hexagonal-diamond Ge (P63/mmc) by LAK (remark: without LO-TO splitting) → maximum zone-center phonon frequency (no LO-TO splitting) 292 cm⁻¹ [lab value: highest zone-centre phonon = 299 cm⁻¹ (4-layer polytype, powder, Raman)]
CuPt-type InGaP<sub>2</sub> by MACE-MPA-0 (machine-learned potential) (remark: without LO-TO splitting) → maximum zone-center phonon frequency (no LO-TO splitting) 341 cm⁻¹ [lab value: InGaP2 (alloy, F-43m): highest zone-centre phonon = 372 cm⁻¹ (infrared transmission)]